Crystal	Space group	experimental value	Functional	Cr spin moment [μ_B]
magnesium chromite	Fd-3m	ordered moment 2.63 μB (for Cr, 4.2 K)	DFT (LDA)	2.22
rocksalt chromium(III) nitride	Fm-3m	ordered moment 2.4 μB (for Cr, in the orthorhombic phase below the Néel point, by neutron diffraction)	DFT-PBE	2.05